Computed values

* orthorhombic Ir1 S1 Sb1 (space group Pca21): HSE06 calculated minimum direct band gap 2.22 eV
* MgAl2O4 spinel (space group Fd-3m): r2SCAN, of the electrons alone, at long wavelengths refractive index 1.704, birefringence δ 0.000 [experiment: refractive index = 1.723 (spinel, at 589 nm)]
* orthorhombic Cu3 Ni1 (space group Cmmm): r2SCAN volume 11.2 Å3/atom
* triclinic F7 Li1 O5 V4 (space group P1): Boltzmann equation in r2SCAN+U (remark: without scattering by spins) lattice thermal conductivity anisotropy κ_max/κ_min at 300 K (r2SCAN+U, BTE) 1.32, lowest directional κL at 300 K (r2SCAN+U, phonon BTE) 3.79 W/mK, average lattice thermal conductivity at 300 K from the Boltzmann transport equation with r2SCAN+U 4.31 W/mK, mean phonon thermal conductivity κph at 300 K and 50 nm grain size calculated using r2SCAN with a Hubbard U correction 3.0 W/mK
* calcio-olivine (Ca2SiO4): r2SCAN mass density 2.98 g/cm³, energy relative to competing phases -24 meV/atom, atomisation energy per atom 6.21 eV atom⁻¹ [experiment: density = 2.97 g/cm³ (γ (olivine structure), 293 K)]
* stannite Cu2CdSiTe4 (space group I-42m): r2SCAN volume 28.0 Å3/atom
* Mg2ZnAl3 (space group P63/mmc), spin-orbit: if heavy: r2SCAN ρ(300 K) for 8 nm × 8 nm wire (r2SCAN, SOC-corrected where applicable) 18.7 μΩ-cm
* tetragonal Ag1 Al3 Zr12 (space group P4/mmm), (201) face: r2SCAN surface energy γ 1.83 J m-2
* tetragonal Al5 Mn4 Ru1 (space group P4/m), (110) face: r2SCAN WF 3.97 eV
* tetragonal Cd1 Mg1 Se2 (space group I-42d), (100) face: r2SCAN surface energy γ 0.63 J m-2
* ScInTe3 (space group R3m): G0W0 from r2SCAN, before the exciton calculated G₀W₀ quasiparticle gap (excitonic effects neglected) 1.52 eV
* Cd2Zn2TeSe3 (space group C2): r2SCAN+rVV10 incompressibility 57 GPa
* tetragonal In4 S1 (space group I4/m), (321) face: r2SCAN+rVV10 WF 4.00 eV
* defect chalcopyrite CdAl2Se4 (space group I-4): HSE06 calculated minimum direct band gap 3.13 eV [experiment: band gap = 3.08 eV (13 K, optical energy gap)]
* N-phase NaNbO3: r2SCAN magnetic moment per atom 0.00 Bohr magnetons per atom
* monoclinic B1 S3 Tl3 (space group P21/m): r2SCAN+rVV10 incompressibility 24 GPa
* orthorhombic Cd1 O10 P2 V2 (space group Fdd2): r2SCAN+U formation energy per atom -2.40 eV atom⁻¹
* orthorhombic Al2 Ga1 P3 (space group Imm2): r2SCAN calculated VBM–CBM gap 1.91 eV
* trigonal Hf1 Mg2 N2 (space group P-3m1): r2SCAN+rVV10 incompressibility 126 GPa
* tetragonal In6 Pd1 Sr1 (space group P4/mmm), (102) face: r2SCAN+rVV10 WF 4.10 eV
* tetragonal Al2 As1 Sb1 (space group P-4m2): DD-r2SCANH with spin-orbit coupling DD-r²SCANH Eg(min. direct) − Eg(fundamental) 0.00 eV
* trigonal Sn2 Te3 (space group P-3m1): optB86b-vdW volume 31.8 Å3/atom
* trigonal Fe2 Ga3 Mn4 (space group P-3m1): r2SCAN magnetic moment per atom 2.10 Bohr magnetons per atom
* orthorhombic Ag1 C1 K1 O3 (space group Ibca): BSE on r2SCAN linear dichroism in O K-edge XAS 2.883 Mb, BSE core-exciton binding energy of the first O K-edge peak 1.8 eV